Ba2O7SrTi2 (001) (I4/mmm) / HSE06, with the vacuum from r²SCAN / HSE06 ionisation potential (IP) for the lowest-energy facet 3.95 eV / electron affinity χ calculated with HSE06 0.50 eV
CN2Th2Y (01-12) (P-3m1) / the study of adsorption in HSE06+D4 (starting from r²SCAN's structures) / ΔE_ads of H (HSE06-D4) -0.65 eV / ΔE_ads of N (HSE06-D4) -1.77 eV / HSE06-D4 adsorption energy of H relative to that of N 1.12 eV
BGaTa (Cmcm) / r2SCAN / bulk modulus K 202 GPa
FeO3Sr (Pm-3m) / HSE06 / maximum local magnetic moment 3.83 μ_B / μ_0M_s 0.83 T / energy advantage of parallel spin alignment over the best alternative arrangement 8 meV per magnetic atom; vs experimental value: FeO3Sr (cubic perovskite, Pm-3m): ordered moment = 2.96 μB (single crystal, for Fe, 2 K, single-crystal neutron diffraction)
Ge2Na3ScSe6 (C2) / the study of doping limits (r²SCAN+rVV10, against HSE06's band edges) / p-type doping limit relative to the valence band maximum 1.06 eV / n-type doping limit (E_CBM − E_F) 1.21 eV / minimum of the electron and hole doping limits 1.06 eV
Ca2La2NiO8 (P21/c) / HSE06 / calculated lowest direct bandgap 2.82 eV / calculated energy gap including spin-orbit interaction 2.76 eV
β-Mg2Si (110) / r2SCAN / γ_surf 0.9 J/m^2
CSi (Pnnm) / DD-r²SCANH / E_g^dir − E_g (DD-r2SCANH) 0.54 eV
ScSbO2 (R-3m) / r2SCAN / bulk modulus K 134 GPa
HgIn2Mn4O24Te4 (P-1) / r²SCAN+U / volume per atom 12 Å³ per atom
ThHf2O6 (C2/m), (10-1) surface / r2SCAN / γ_surf 1.0 J/m^2
Mo9Al24H (Cm), no spin / r2SCAN / D_calc 5.08 g/cm³ / cohesive energy 4.45 eV atom⁻¹ / density of states at the Fermi level 0.105 per eV per atom
ScW3B4 (Amm2), (013) surface / r2SCAN / γ_surf 2.9 J/m^2
Al2Be2GeNiO8 (Pmc21) / r²SCAN+U / E_f -2.7 eV atom⁻¹
LaMg3Sb3 (R-3) / r²SCAN+rVV10 / shear modulus 27 GPa / modulus of elasticity in tension 66 GPa
Ga2IrLiMg3Pt (101) (P-4m2) / RPBE / H adsorption energy (RPBE) -0.31 eV / CH3 adsorption energy (RPBE) 0.54 eV / RPBE adsorption energy of H relative to that of CH3 -0.85 eV